zinc-blende GaN, -2.4% equibiaxial strain in (001) by Stillinger-Weber (force field) => average volume per atom 11.2 Å^3/atom [observed: unstrained GaN (P63mc): volume 11.52 Å³/atom (diffraction)]
1T-PtS2, +3% equibiaxial strain in (10-10) by optB88-vdW => elastic strain energy 11.37 meV atom⁻¹, mean in-plane stress (negative in compression) 3.058 GPa
N5Ta2V2Zr in P3m1, using the Ta2NbV2N5 cell parameters by r²SCAN => electrical resistivity at 300 K 29.8 μΩ·cm
CsNa2NbO4 in I-42m, -3% equibiaxial strain in (001) by r²SCAN (remark: without LO-TO splitting) => highest phonon wavenumber at q = 0 (without LO–TO splitting) 820 cm-1
Pd5SiP in P4/mmm, on the lattice of Ni5SiP by HSE12 => mean density of states in a window of roughly ±0.2 eV centred on EF 0.229 states/eV per atom
B4VZr2 in Immm by LDA => average volume per atom 10.5 Å^3/atom
F6SiSr in R-3 by r2SCAN+D3(BJ)-ATM => frequency of the lowest Γ-point optical mode (negative values denote imaginary frequencies) 108.5 cm-1, one-third of the trace of the high-frequency dielectric tensor 1.968, orientationally averaged refractive index in the long-wavelength limit 1.403, birefringence Δn (ne − no) 0.004
BaHfSb2 in R-3m by r²SCAN (remark: without LO-TO splitting) => highest phonon wavenumber at q = 0 (without LO–TO splitting) 142 cm-1
InAlPSb in Pmm2, on the lattice of InGaPSb by PBEsol => calculated smallest direct gap 0.228 eV
AcScWO6 in P312 by PBEsol => average volume per atom 14.3 Å^3/atom
In4BSb5 in R3m by WC => mean density of states in a window of roughly ±0.2 eV centred on EF 0.091 states/eV per atom
Al2GaInN4 in I-42m, +2.4% equibiaxial strain in (001) by r²SCAN => elastic strain energy 9.444 meV atom⁻¹, mean in-plane stress (negative in compression) 5.298 GPa
CdGaNi2 in P4/mmm by PBEsol => Debye characteristic temperature from elastic data 327.4 K
CNa in Immm by BEEF-vdW => average volume per atom 18.1 Å^3/atom [observed: volume 18.05 Å³/atom (diffraction)]
COZr2 in R-3m, under uniaxial strain of +1% in the [0001] direction by r²SCAN => mean density of states in a window of roughly ±0.2 eV centred on EF 0.286 states/eV per atom, ⟨vF⟩ 6.609 10⁵ m/s, orientationally averaged unscreened plasma frequency 5.782 eV, Drude ħω_p (ab-plane component) 6.653 eV, Drude plasma energy ħω_p along the c axis 3.428 eV, directionally averaged resistivity–mean free path product 12.40 10⁻¹⁶ Ω m²
Br2MgSr in R-3m by LDA => average volume per atom 40.6 Å^3/atom
Pb6CdSe7 in I4/mmm by GFN1-xTB (tight binding) => elastic stiffness constant C44 7.97 GPa, νH 0.349, longitudinal wave velocity of the polycrystalline aggregate 3.675 km s⁻¹, transverse sound velocity vt of the polycrystalline aggregate 1.770 km s⁻¹, Debye characteristic temperature from elastic data 199.8 K
ClLi in F-43m by DD-r2SCANH => calculated smallest direct gap 9.493 eV [observed: ClLi (Fm-3m): band gap 9.4 eV]
CsLuSe2 in P-3m1 by r²SCAN => heat of formation -1.92 eV per atom
Ca2In4O7S in R3m by HSE06 => mh* (harmonic average over directions) 0.937 m₀
B2FeMn in Amm2, +4.5% equibiaxial strain in (001) by r²SCAN (remark: without LO-TO splitting) => highest phonon wavenumber at q = 0 (without LO–TO splitting) 694 cm-1
Hg2Mg2SSe3 in P3m1, -1% equibiaxial strain in (10-10) by PET-OMAD-S (machine-learned potential) => frequency of the lowest Γ-point optical mode (negative values denote imaginary frequencies) 17.37 cm-1
Ca3SeTe2 in P-3m1 by MS0 => mh* (harmonic average over directions) 0.409 m₀
Cd2PbS3 in Imm2, under uniaxial strain of +1.5% in the [001] direction by r²SCAN => frequency of the lowest Γ-point optical mode (negative values denote imaginary frequencies) 25.83 cm-1, one-third of the trace of the high-frequency dielectric tensor 5.824, orientationally averaged refractive index in the long-wavelength limit 2.413
ZrNiZnAl in P-6m2 by r²SCAN => density ρ 6.522 g cm⁻³, mean NN distance 2.552 Å, unit-cell parameter a 4.199 Å, lattice constant c 8.079 Å, average distance from the Zn site to its 11 nearest neighbors 2.696 Å
OZn in P3m1, +1.2% equibiaxial strain in (0001) by GW (G0W0 from HSE06) => calculated smallest direct gap 2.937 eV [observed: unstrained OZn (wurtzite, P63mc): band gap 3.2 eV]
CdHgSSe3Zn2 in Cm, +1.5% equibiaxial strain in (001) by PET-OMat-S (machine-learned potential) => frequency of the lowest Γ-point optical mode (negative values denote imaginary frequencies) 29.57 cm-1
Heusler Pd2ScSn in Fm-3m, under uniaxial strain of +3% in the [001] direction by r2SCAN+SOC => calculated Eg 0.00 eV [observed: unstrained Pd2ScSn (BiF3 type, Fm-3m): band gap 0 eV (a metal, no gap)]
SrCa2As2 in P-3m1, +2.4% biaxial strain in the (0001) plane, other dimensions held by PBEsol => static k value 15.9
Al3Au4 in I4/mmm, shear strain of +1.8% between the [110] and [001] directions by r2SCAN+D4 => mean density of states in a window of roughly ±0.2 eV centred on EF 0.145 states/eV per atom
Ag2Ga2Y in Fmmm by PBEsol => mean density of states in a window of roughly ±0.4 eV centred on EF 0.509 states/eV per atom, highest zone-center phonon frequency of the computed cell 258.7 cm-1
HfMoN4Ti2 in Pmm2 by optB86b-vdW => heat of formation -1.54 eV per atom